We ran DFT (r2SCAN) on cubic Cs₂PdCl₆ (cesium hexachloropalladate(IV)) (space group Fm-3m, cubic) and found that its volume per atom is 30.5 A^3/atom. When triclinic Cu₂Fe₅S₈ (space group P1, triclinic) is calculated with DFT (r2SCAN), the E_form is -0.52 eV atom⁻¹. We ran DFT (PBE) on MgAgAs-type ErNiSb and found that its ρ is 9.17 g cm⁻³ and its E_hull (compound itself excluded from the hull) is -139 meV per atom. We ran DFT (PBE) on orthorhombic WIrSi (space group Pnma, orthorhombic) and found that its ρ is 15.56 g cm⁻³, its E_hull (compound itself excluded from the hull) is 80 meV per atom, its atomisation energy per atom is 7.14 eV atom⁻¹ and its density of states at the Fermi level is 0.45 per eV per atom. When trigonal KNiInF₆ (space group P312, trigonal) is calculated with r2SCAN+U, the ρ is 3.71 g cm⁻³ and the E_hull (compound itself excluded from the hull) is 28 meV per atom. We ran DFT (PBE) on tetragonal CsTl₂VS₄ (space group I-42m, tetragonal) and found that its ρ is 4.77 g cm⁻³, its E_hull (compound itself excluded from the hull) is 13 meV per atom and its atomisation energy per atom is 3.61 eV atom⁻¹. When rhombohedral Ca₂EuSbO₆ (space group R3, rhombohedral) is calculated with DFT (PBEsol), the energy to promote an f electron to empty band states (Hubbard-I limit) is 7.7 eV. We ran DFT (PBEsol) on hexagonal CsPd₂Hg₃ (space group P6/mmm, hexagonal) and found that its ρ is 10.59 g cm⁻³ and its density of states at the Fermi level is 0.37 per eV per atom. We ran DFT (r2SCAN) on tetragonal NpNiB₄ (space group I4/mmm, tetragonal) (remark: the magnetic order is undecided) and found that its magnetization M is 0.61 μ_B/atom. We ran r2SCAN+U on monoclinic Fe₃F₈·2H₂O (space group C2/m, monoclinic) (remark: the magnetic order is undecided) and found that its largest local moment is 4.07 Bohr magnetons, its net magnetization is 0.25 T and its ferromagnetic stabilization energy relative to the lowest competing magnetic order is -76 meV per magnetic atom. We ran DFT (r2SCAN) on Li2BaSrN2 (space group P-4m2) and found that its magnetization M is 0.00 μ_B/atom. We ran r2SCAN+U+rVV10 on trigonal RbVWBr₆ (space group P3, trigonal) and found that its volume per atom is 33.1 A^3/atom. When trigonal Sr₂Cd₃I₁₀ (space group P-3m1, trigonal) is calculated with HSE06+D3, the magnetization M is 0.00 μ_B/atom. When orthorhombic MnFeS₂ (space group Pccm, orthorhombic) is calculated with DFT (PBEsol), the volume per atom is 16.2 A^3/atom. We ran r2SCAN+rVV10 on orthorhombic KTaCl₆ (potassium hexachlorotantalate(V)) (space group Pmmn, orthorhombic) and found that its volume per atom is 29.3 A^3/atom. We ran DFT (PBE) on orthorhombic Ti₂Si (space group Pnma, orthorhombic) and found that its magnetization M is 0.00 μ_B/atom. We ran DFT (r2SCAN) on cubic Cs₆OI₂ (space group Fm-3m, cubic) and found that its E_form is -1.07 eV atom⁻¹. We ran hybrid DFT (HSE06) on trigonal Tl₂PbTeBr₂ (space group P3m1, trigonal) and found that its computed E_g is 1.55 eV. We ran r2SCAN+rVV10 on orthorhombic CaSn₂BrCl₅ (space group Amm2, orthorhombic) and found that its ρ is 3.91 g cm⁻³ and its atomisation energy per atom is 3.57 eV atom⁻¹. We ran DFT (PBE) on tetragonal Ta₄Re₅ (space group I4/mmm, tetragonal) and found that its E_form is -0.30 eV atom⁻¹. In the lab, KBO2 (R-3c) shows a formation enthalpy of -981.6 kJ/mol (298.15 K). We ran r2SCAN+rVV10 on rhombohedral KBO₂ (potassium metaborate) (space group R-3c, rhombohedral) and found that its E_form is -2.50 eV atom⁻¹. When MgNi7 (space group Fm-3m) is calculated with DFT (r2SCAN), the volume per atom is 11.0 A^3/atom. When monoclinic NaMnCl₄ (space group P2₁/c, monoclinic) is calculated with r2SCAN+U, the computed E_g is 1.22 eV. When orthorhombic VO(OH) (vanadium oxyhydroxide) (space group Pna2₁, orthorhombic) (pH: 12.5) is calculated with a Pourbaix diagram (r2SCAN+rVV10, with tabulated energies of ions and oxides), the Pourbaix decomposition energy at pH 12.5 and 1.23 V is 0.56 eV atom⁻¹, the proportion of atoms other than O and H forming aqueous or gaseous species at 1.23 V and pH 12.5 is 100 % and the PBR based on oxygen-containing solid products (pH 12.5, 1.23 V) is 0.0. When cubic Rb₂AgFeCl₆ (space group Fm-3m, cubic) is calculated with hybrid DFT (HSE06), the ρ is 3.39 g cm⁻³. When orthorhombic Sr₂NbO₃N (space group Cmc2₁, orthorhombic) is calculated with hybrid DFT (HSE06), the E_form is -2.51 eV atom⁻¹. We ran r2SCAN+rVV10 on trigonal Ca₂Mg₃CdN₄ (space group P3m1, trigonal) and found that its ρ is 3.93 g cm⁻³, its E_hull (compound itself excluded from the hull) is 71 meV per atom and its atomisation energy per atom is 3.85 eV atom⁻¹. We ran DFT (PBE) on MgTi10H8 (space group Immm) and found that its E_form is -0.25 eV atom⁻¹. Experiment gives MnO2 (pyrolusite, P42/mnm) a formation enthalpy of -520 kJ/mol, or -1.796 eV/atom (298 K). When trigonal MnO₂ (manganese dioxide) (space group P-3, trigonal) is calculated with r2SCAN+U, the E_form is -1.77 eV atom⁻¹. We ran PBEsol+DMFT at 600 K with a fixed double counting, paramagnetic on cubic V₄Mn₃Cu (space group Im-3m, cubic) (double counting: fixed, kelvin: 600) and found that its DMFT-calculated electronic gap of the paramagnet is 0.0 eV, its ratio of the DMFT effective mass to the band mass is 1.3, its Sommerfeld coefficient γ per formula unit from DMFT is 10.7 mJ/(mol K²), its largest long-lived local moment of the paramagnet along a single axis from dynamical mean-field theory is 0.2 Bohr magnetons and its largest DMFT instantaneous local moment m_inst along the spin quantisation axis is 2.02 Bohr magnetons. When monoclinic BaSbO₃ (space group C2/m, monoclinic) is calculated with DFT (r2SCAN), the E_form is -2.21 eV atom⁻¹. When Li5CrI8 (space group Cmmm) is calculated with r2SCAN+rVV10, the E_form is -1.15 eV atom⁻¹.